DFT results

[PBE] CdFeOS in R3m: ⟨vF⟩ = 1.840 10⁵ m/s, spin polarization P close to the Fermi level = -55.96 %, largest local spin magnetic moment μ_spin = 3.289 μB
[PBE] L12 CuPt3, +1.2% shear strain between [110] and [001] (remark: doubtful): ⟨vF⟩ = 3.861 10⁵ m/s
[PBEsol] cerium monoantimonide in Fm-3m, cubic, +1% biaxial strain in the (001) plane: ⟨vF⟩ = 0.673 10⁵ m/s, largest local spin magnetic moment μ_spin = 0.721 μB, E(ε) − E(0) = 2.970 meV atom⁻¹, average of the two in-plane principal stresses (tension taken as positive) = 1.586 GPa [experiment: unstrained CeSb (Fm-3m): ordered moment = 2.06 μB (for Ce)]
[PBE] SnGe in C2/m, +3% biaxial strain in the (010) plane (remark: doubtful): ⟨vF⟩ = 8.977 10⁵ m/s
[AM05] ScMg3 in Pm-3m, cubic (remark: doubtful): ⟨vF⟩ = 4.311 10⁵ m/s
[PBE] ZrMoN2 in P-6m2, hexagonal, -2% biaxial strain in the (10-10) plane (remark: doubtful): ⟨vF⟩ = 2.604 10⁵ m/s
[SCAN] δ-niobium(III) nitride: ⟨vF⟩ = 9.141 10⁵ m/s
[PBE] hcp nickel (remark: doubtful): ⟨vF⟩ = 1.907 10⁵ m/s
[PBEsol] MgAgAs-type ErNiSb, -0.75% biaxial strain in the (001) plane: ⟨vF⟩ = 0.520 10⁵ m/s, spin polarization P close to the Fermi level = -92.55 %, largest local spin magnetic moment μ_spin = 2.632 μB, average of the two in-plane principal stresses (tension taken as positive) = -1.589 GPa
[PBE] AgCu2Al in P-6m2, hexagonal: ⟨vF⟩ = 9.489 10⁵ m/s
[revPBE] zirconium(III) nitride in P6_3/mmc, hexagonal, +2.25% biaxial strain in the (10-10) plane (remark: doubtful): ⟨vF⟩ = 4.470 10⁵ m/s
[PBE] Sn2NTe in Pmm2 (remark: doubtful): ⟨vF⟩ = 6.977 10⁵ m/s
[LDA] MnCoPtCu in Pmmm (remark: doubtful): ⟨vF⟩ = 2.630 10⁵ m/s
[SCAN] RhMn in Pm-3m, cubic (remark: doubtful): ⟨vF⟩ = 3.864 10⁵ m/s
[PBE] In3Au in Fm-3m, cubic, on the lattice of In3Ga (remark: doubtful): ⟨vF⟩ = 10.95 10⁵ m/s
[revPBE] copper, +2% biaxial strain in the (001) plane: ⟨vF⟩ = 10.99 10⁵ m/s
[PBE] Li2CdPb in Fm-3m (remark: doubtful): ⟨vF⟩ = 10.62 10⁵ m/s
[LDA] Ga3Al in P4/mmm, tetragonal (remark: doubtful): ⟨vF⟩ = 12.02 10⁵ m/s
[LAK] LiIn in Pm-3m, cubic: ⟨vF⟩ = 13.12 10⁵ m/s
[PBE] B2 MgPd (remark: doubtful): ⟨vF⟩ = 6.156 10⁵ m/s
[LDA] AgSb3 in Pm-3m, cubic (remark: doubtful): ⟨vF⟩ = 6.963 10⁵ m/s
[r2SCAN] MoVN2 in P4/mmm, tetragonal, at 20 GPa: ⟨vF⟩ = 4.845 10⁵ m/s
[PBEsol] GdYTe2 in P-6m2, -1.2% biaxial strain in the (11-20) plane: ⟨vF⟩ = 1.933 10⁵ m/s, largest local spin magnetic moment μ_spin = 6.995 μB, E(ε) − E(0) = 3.265 meV atom⁻¹, average of the two in-plane principal stresses (tension taken as positive) = -1.470 GPa
[PBE] Li2ScTa in Pmm2, orthorhombic, +1.5% uniaxial strain along [100]: ⟨vF⟩ = 3.386 10⁵ m/s